Simulation summary

DFT-r2SCAN run on OScTi [P4/nmm, no. 129] finished: density = 4.51 g cm⁻³, E_compound − E_competing phases = 29 meV per atom, crystal binding energy relative to isolated atoms = 5.97 eV atom⁻¹, electronic density of states at the Fermi level N(EF) = 0.61 per eV per atom
r2SCAN, averaged at 300 K run on hexagonal Y2O2S [P-3m1] finished: direction-averaged hole mass = 1.14 mₑ
DFT-r2SCAN run on As₈Cs₂Na₂P₄Si₁₁Sn [Pm, no. 6] finished: calculated bandgap energy = 1.72 eV
r2SCAN+rVV10 run on Pt8Cu7In3 [Cmmm], (221) surface finished: surface energy = 1.89 J m⁻²
DFT-r2SCAN run on Mg2V4O9 [C2/c] finished: ΔEf = -2.74 eV atom⁻¹
DFT-HSE06 run on BeO₂Zn [Pna2₁, no. 33], neutral O vacancy finished: net magnetic moment of the vacancy supercell relative to the pristine supercell = 0.00 Bohr magnetons
DFT-HSE06 run on zircon-type O₄ScV finished: calculated smallest direct gap = 4.25 eV, density = 3.79 g cm⁻³, E_compound − E_competing phases = -18 meV per atom; vs expt.: optical gap 3.49 eV (77 K, lowest band of the luminescence excitation spectrum), density 3600 kg/m³
DFT-r2SCAN run on N₁₅Nb₄O₄Ti₁₃ [P3̄m1, no. 164] finished: atomic volume = 10.2 Å³/atom
DFT-r2SCAN run on H₂O₂PtS₂Sr₂ [C2/m, no. 12] finished: density = 5.16 g cm⁻³, E_compound − E_competing phases = 39 meV per atom, crystal binding energy relative to isolated atoms = 4.56 eV atom⁻¹
r2SCAN+rVV10 run on Li₄Se₄Ti [Pnma, no. 62] finished: total magnetic moment per atom = 0.00 μ_B/atom
DFT-r2SCAN run on O₄SeSr [P2₁/c, no. 14] finished: ion-clamped dielectric constant (r²SCAN) = 2.85
r2SCAN+rVV10 run on NaNbSe₂(0001) [P6₃/mmc, no. 194] (remark: may be polar) finished: surface energy = 1.09 J m⁻²
DFT-r2SCAN run on MgO₃Se [Pnma, no. 62] finished: atomic volume = 11.4 Å³/atom
DFT-PBEsol run on pyrochlore O₃TaTl finished: density = 9.57 g cm⁻³, E_compound − E_competing phases = -56 meV per atom
DFT-r2SCAN run on Ca2PbSnSi2O10 [P-1], (110) surface finished: surface energy = 0.77 J m⁻²
DFT-r2SCAN run on Dy₂O₇Ru₂ [Fd3̄m, no. 227] finished: shear modulus G = 98 GPa, Young's modulus = 254 GPa
DFT-r2SCAN run on Ge₂OSSr₆ [P2₁/c, no. 14] finished: ΔEf = -1.42 eV atom⁻¹
DFT-r2SCAN run on N₃PdZr₂(102̄) [P2₁/m, no. 11] finished: work function = 4.56 eV
DFT-r2SCAN run on Cs₄MgO₈PoRb₂V₂ [P3̄m1, no. 164] finished: density = 4.01 g cm⁻³, E_compound − E_competing phases = 27 meV per atom, crystal binding energy relative to isolated atoms = 4.51 eV atom⁻¹
DFT-r2SCAN run on BaCs₄O₈SrTh₂ [C2/m, no. 12] finished: ΔEf = -2.74 eV atom⁻¹
the study of a defect (r2SCAN+rVV10, against HSE06's band edges) run on BeCu₂SiTe₄ [I4̄, no. 82], H at an interstitial site finished: energy of formation of the defect with the Fermi energy at the gap centre, in the growth limit that favours it = 1.60 eV
r2SCAN+rVV10 run on LaInS2 [P63/mmc], (0001) surface (remark: may be polar) finished: surface energy = 0.67 J m⁻²
DFT-r2SCAN run on Ni₂ThY₂ [C2/m, no. 12] finished: bulk modulus = 67 GPa
DFT-r2SCAN run on AlCa₃O(211) [Pm3̄m, no. 221] finished: surface energy = 0.91 J m⁻²
r2SCAN+rVV10 run on Al₂As₄SnZn [I4̄, no. 82], H at an interstitial site finished: volume occupied by a single inserted H atom = 14.2 Å3, change in the cell's net magnetic moment due to a single hydrogen interstitial = 0.00 Bohr magnetons
DFT-r2SCAN run on LiBaAgSiS4 [I-4] finished: calculated bandgap energy = 2.37 eV
r2SCAN+rVV10 run on B₄Hg₄Ti₃(0001) [P3̄m1, no. 164] finished: work function = 4.60 eV
the study of a defect (r2SCAN, along one configuration coordinate) run on HgMg₄S₅ [I4̄, no. 82], P replacing S finished: acceptor-related photoluminescence bandwidth (room temperature) = 0.42 eV, defect Huang-Rhys factor S = 15.4
DFT-r2SCAN run on pyrite IrO₂(100) finished: work function = 5.51 eV
DFT-HSE06 run on O₆Sn₂Zr [Pnnm, no. 58] finished: atomic volume = 12.3 Å³/atom
r2SCAN+U run on As₇BaCu₄NO₃₂Sr₇ [Pm, no. 6] finished: shear modulus G = 22 GPa, Young's modulus = 59 GPa
r2SCAN+U run on CoCu₁₁La₁₂O₃₆ [P1̄, no. 2] finished: ΔEf = -2.29 eV atom⁻¹